With GGA-PBE, we obtain for a (010) slab of W2TiVO8 (Cmmm, no. 65) (3.4 Å film) (remark: doubtful) a γ_surf of 1.08 J m⁻².

With r²SCAN, we obtain for Al substituting for Si in MoSiAs (P4/nmm) (1 in 8) a cell parameter a of 3.471 angstrom, a lattice parameter c of 7.697 angstrom, an average nearest-neighbor distance at the 8-coordinate dopant site of 2.566 angstrom and a per-atom volume change ΔV/V_0 of 0.414 %.

Calculations on iron diarsenide (Pnnm, no. 58) with GGA-PBEsol yield a computed width of the largest electronic gap close to E_F of 0.220 eV and a computed electronic gap between occupied and empty levels of 0.220 eV. In experiments on it, the band gap is 0.2 eV (marcasite, single crystal, electrical resistivity).

Calculations on a (001) slab of epsilon-bismuth oxide (11.2 Å film) with GLLB-SC yield a computed band gap of 3.38 eV. Experiment gives Bi2O3 (phase not stated) a band gap of 2.8 eV (n-type electrode).

Calculations on a V_Cd× center (site 1 of 2) in Cd2Zn2S3Se (P3m1, no. 156) (32-atom cell, from the pure elements) with PET-OMat-S (machine-learned potential) yield an E_f of 3.50 eV.

Calculations on a (001) slab of Fe2CoO3 (I4/mmm, no. 139) (19.0 Å film) with GGA-PBE yield a workfunction of 3.67 eV.

Calculations on an Al_Cu× center in AlCu (C2/m, no. 12) (36-atom cell, Al-rich) with PBE+D3(BJ) (remark: doubtful: it includes the strain energy of another functional's geometry) yield an E_f of -0.44 eV.

Calculations on wurtzite gallium arsenide with GGA-PBEsol yield a cell parameter a of 3.988 angstrom, a lattice parameter c of 6.572 angstrom, a volumetric mass density of 5.305 g/cm³, a mean nearest-neighbor separation of 2.447 angstrom and a minimum nearest-neighbour distance of 2.447 angstrom. In the lab, it shows a = 3.989, c = 6.564 Å (powder). In the lab, GaAs (zincblende, F-43m) shows a density of 5.35 g/cm³ (300 K).